{"compound": "ordered NaBiS1.5Se0.5", "space_group": "No. 44", "system": "+1.6% strain along the [001] axis, no transverse cell relaxation", "method": "PBE", "average nearest-neighbor distance [Å]": 2.844, "distance from sulfur to the closest atom in its first coordination shell [Å]": 2.818, "longest S bond length in the first coordination shell [Å]": 3.356}
{"compound": "SrLi3AuSb2", "space_group": "No. 160", "method": "MACE-MPA-0 (machine-learned potential)", "volume [Å³ per atom]": 22}
{"compound": "marcasite-type RuTe2", "space_group": "No. 58", "method": "PET-MAD-S 1.6 (machine-learned potential)", "remark": "without LO-TO splitting", "highest optical phonon frequency at Γ [cm⁻¹]": 223, "experiment": "RuTe2 (Pa-3): highest zone-centre phonon = 247 cm⁻¹ (single crystal, 80 K, far-infrared reflectance peak)"}
{"compound": "In4Al2P3N3", "space_group": "No. 8", "method": "PET-OMat-S (machine-learned potential)", "G_Hill [GPa]": 43.72, "Young's modulus (Voigt–Reuss–Hill average) [GPa]": 113.1}
{"compound": "Ba2ScTaO6", "space_group": "No. 25", "system": "uniaxially strained by +1.5% along [100]", "method": "B3LYP", "calculated minimum direct band gap [eV]": 3.056, "experiment": "unstrained Ba2ScTaO6 (Fm-3m): band gap = 4.66 eV (powder, diffuse reflectance)"}
{"compound": "chalcopyrite-type ZnSnP2", "method": "PBE+D3(BJ)", "volume [Å³ per atom]": 23}
{"compound": "TaW4Ru3", "space_group": "No. 65", "system": "cell parameters taken from TaW4Mo3", "method": "WC", "density of states within about 0.2 eV of the Fermi energy [states/eV per atom]": 1.241}
{"compound": "ordered In0.75Ga0.25Se0.5S0.5", "space_group": "No. 156", "method": "PET-OMat-S+D3(BJ) (machine-learned potential)", "lowest Γ-point phonon frequency excluding acoustic modes (imaginary reported as negative) [cm⁻¹]": 19.01}
{"compound": "CSi5", "space_group": "No. 187", "system": "(0001) biaxial strain, ε = +1%", "method": "revTPSS", "density of states within about 0.4 eV of the Fermi energy [states/eV per atom]": 0.124}
{"compound": "TiTaNbN3", "space_group": "No. 25", "method": "PBEsol", "E_f [eV per atom]": -1.4}
{"compound": "InBAl2P4", "space_group": "Pm", "method": "PBE0", "calculated energy band gap [eV]": 2.1}
{"compound": "Cs2Pt3S2Se2", "space_group": "Fmm2", "system": "+1% biaxial strain in the (001) plane", "method": "HSE06@PBE", "calculated minimum direct band gap [eV]": 2.537}
{"compound": "3C-GaP", "method": "LDA", "remark": "without LO-TO splitting", "highest optical phonon frequency at Γ [cm⁻¹]": 373, "experiment": "highest zone-centre phonon = 364.8 cm⁻¹ (far-infrared ellipsometry)"}
{"compound": "Fe2CoNi", "space_group": "No. 99", "system": "+4.5% strain along the [110] axis, no transverse cell relaxation", "method": "MEAM (force field)", "strain-induced change in total energy [meV/atom]": 22.21, "uniaxial stress (tension positive) [GPa]": 12.87}
{"compound": "ordered AlAs0.5Sb0.5", "space_group": "No. 156", "method": "PBE+D3", "electron effective mass m* [mₑ]": 0.10}
{"compound": "CrRh3", "space_group": "Pm-3m", "method": "SevenNet-0 (machine-learned potential)", "E_f [eV per atom]": -0.1}